Calculated properties

* SrTiAsO in P63mc: DFT-r2SCAN magnetisation 0.14 T, spin polarisation at Fermi level 96 %
* RhGa2Al in Cmcm: DFT-r2SCAN elastic constant (C44) 54.0 GPa, elastic constant (C55) 83.8 GPa, elastic constant (C66) 57.6 GPa
* CrWV6 in Cmmm: DFT-r2SCAN states at Fermi level with spin-orbit coupling 1.24 per eV per atom, cohesive energy with spin-orbit coupling 4.85 eV/atom
* InCu2Mg8 in C2/m: DFT-r2SCAN quadrupole coupling size (In) 56.1 MHz, highest NQR line (In) 8.77 MHz
* C11H15N3O3S in P-1: r²SCAN+rVV10 energy above hull 283 meV/atom, cohesive energy 4.58 eV/atom, density 1.54 g/cm³
* TaNa5S4Br2 in Amm2: r²SCAN+rVV10 shifted to the HSE06 gap onset of direct absorption at 1 per μm 3.65 eV, calculated onset above band gap 0.03 eV, onset of direct absorption at 10 per μm 4.04 eV, direct absorption at 589 nm 0.00 per μm, efficiency of an ideal solar cell 0.5 μm thick by direct absorption 0.7 %
* C5H4ClNO2 in P21/c: r²SCAN+rVV10 volume 10.8 Å³ per atom [measured: volume 11.40 Å³/atom (293 K, diffraction)]
* Ga2RuHf6 in P-62m: DFT-r2SCAN unscreened plasma energy of free electrons 3.68 eV, least unscreened plasma energy over polarisations 2.60 eV, lowest plasmon 18.28 eV, sunlight absorbed by an opaque piece 44 %, daylight through a 10 nm film 27 %, width of hyperbolic range 0.00 eV
* CrPd3Au2 in Cmmm: DFT-r2SCAN sizes of spin moments (with spin-orbit coupling, Cr) 3.31 μB
* GaZr4C2 in Cmcm: DFT-r2SCAN states at the Fermi level 0.47 per eV per atom
* Sr7CaPt2O12 in R32: DFT-r2SCAN electron mass (in the ab plane) 4.1 m_e, electron mass (along c) 3.4 m_e
* Sr6TeSe5 in C2/m: r²SCAN+rVV10 calculated least direct gap with spin-orbit coupling 2.77 eV
* FeCo6Si3 in P21/m: DFT-r2SCAN formation energy -0.29 eV per atom
* AuRh4Ti5 in Pmmm: DFT-r2SCAN mean Bader basin volume (Ti) 9.9 Å³, mean Bader basin volume (Rh) 19.9 Å³, mean Bader basin volume (Au) 22.6 Å³
* Cs4YbSn3Se9 in R3: r²SCAN+rVV10 volume 33.5 Å³ per atom
* Ga3RbBr8 in C2/m: r²SCAN+rVV10 energy above hull 48 meV/atom, cohesive energy 2.87 eV/atom, density 3.68 g/cm³
* CrLiGe2O6 in C2/c: r²SCAN+U electrons per atom (filled shells, O 2p) 5.1, band centre from the valence band top (filled shells, O 2p) -3.43 eV
* Cu3Pt4Fe in P4/mmm: DFT-r2SCAN site moments (Fe) 3.49 μB, site moments (Pt) 0.19 μB
* CaLa4Y3Se8 in R-3m: r²SCAN+rVV10 states at the Fermi level 0.55 per eV per atom
* SrCaGeS4 in P21/m: DFT-r2SCAN calculated least direct gap 2.94 eV
* RuCo2Zr3 in Cmmm: DFT-r2SCAN formation energy -0.44 eV per atom
* Ru4ThSb12 in Im-3: DFT-r2SCAN energy above hull 0.0 meV/atom, cohesive energy 4.00 eV/atom, density 8.61 g/cm³, formation energy with spin-orbit coupling -0.370 eV/atom
* CrRh4 in I4/m: DFT-r2SCAN wavelength (dip in reflectance) 500 nm, reflectance (dip in reflectance) 72 %
* MnHfSi in Pnma: DFT-r2SCAN plasma frequency 1.15 eV, rms Fermi velocity 1.83 ×10⁵ m/s, resistivity times mean free path 73.2 ×10⁻¹⁶ Ω m², lowest plasma frequency 0.98 eV, highest plasma frequency 1.35 eV, resistivity times mean free path along best axis 59.9 ×10⁻¹⁶ Ω m²